DFT results

According to DFT (PBE), ordered GaP0.5As0.5 [P-4m2, tetragonal] has a bulk modulus K of 69 GPa.
At the MACE-MPA-0 (machine-learned potential) level, beta′-AgZn [Pm-3m] shows a bulk modulus K of 87 GPa.
At the DFT (PBEsol) level, Heusler YCu2In [Fm-3m, cubic] shows a bulk modulus K of 98 GPa.
At the DFT-LDA level, TiSn2SSe5 [P3m1, trigonal] shows a bulk modulus K of 41 GPa.
According to DFT (PBEsol), MoGeSi [I4mm, tetragonal] has a bulk modulus K of 198 GPa.
At the PET-OMat-S (machine-learned potential) level, Ga3Al3As5P [P3m1, trigonal] shows a bulk modulus K of 65 GPa.
According to PET-MAD-S 1.6 (machine-learned potential), La3TlC [Pm-3m] has a bulk modulus K of 63 GPa.
According to DFT-LDA, K3P [P63/mmc] has a bulk modulus K of 20 GPa.
According to SevenNet-0 (machine-learned potential), TaSi4Ge5 [I-4m2, tetragonal] has a bulk modulus K of 90 GPa.
At the r2SCAN meta-GGA level, lithium thallium indium carbide (LiTlIn2C2) [P-6m2, hexagonal] shows a bulk modulus K of 36 GPa.
According to PET-OMat-S (machine-learned potential), NbGe2Sb [R3m, rhombohedral] (remark: doubtful: it relaxed to a cell whose proportions differ from the given one's by over 8%) has a bulk modulus K of 65 GPa.
According to MACE-MPA-0 (machine-learned potential), Ba2PSbO6 [Fm-3m, cubic] has a bulk modulus K of 129 GPa.
At the PET-MAD-S 1.6+D3(BJ) (machine-learned potential) level, BiAsSe2Te [R3m, rhombohedral] shows a bulk modulus K of 37 GPa.
Experiment gives SnO2 (cassiterite, P42/mnm) a bulk modulus of 218 GPa (isothermal). According to DFT (PBEsol), stannic oxide (SnO2) [P42/nmc, tetragonal] (remark: doubtful: the cell is unstable against strain in DFT) has a bulk modulus K of 158 GPa.
According to MACE-MPA-0 (machine-learned potential), barium gallium aluminum telluride (BaGaAlTe4) [I222, orthorhombic] has a bulk modulus K of 20 GPa.
In the lab, unstrained GaAs (F-43m) shows a bulk modulus of 74.8 GPa (single crystal, 300 K, from single-crystal elastic constants). At the GFN1-xTB (tight binding) level, gallium(III) arsenide (GaAs) [P63mc, hexagonal] (constrained to the InAs lattice) shows a bulk modulus K of 26 GPa.
According to SevenNet-0 (machine-learned potential), platinum palladium nickel silicide (PtPd2NiSi4) [Pm, monoclinic] has a bulk modulus K of 145 GPa.
At the CHGNet 0.3.0 (machine-learned potential) level, Ta3SbN4O4 [Cm, monoclinic] shows a bulk modulus K of 175 GPa.
At the MACE-MPA-0 (machine-learned potential) level, niobium tantalum molybdenum phosphide (Nb2TaMoP4) [P-6m2, hexagonal] shows a bulk modulus K of 209 GPa.
In the lab, Ni (Fm-3m) shows a bulk modulus of 186 GPa. According to DFT (PBEsol), γ-nickel has a bulk modulus K of 229 GPa.
According to PET-OMat-S (machine-learned potential), B2 NiGa [Pm-3m] (on the lattice of NiAl) has a bulk modulus K of 170 GPa.
At the DFT (PBEsol) level, Mg2HgSeTe2 [I-4m2, tetragonal] shows a bulk modulus K of 41 GPa.
According to PET-OMat-S (machine-learned potential), magnesium manganese gallium arsenide (MgMn6Ga3As3) [P-6m2, hexagonal] has a bulk modulus K of 120 GPa.
At the DFT (PBE) level, NbTeF2 [P4/mmm, tetragonal] shows a bulk modulus K of 82 GPa.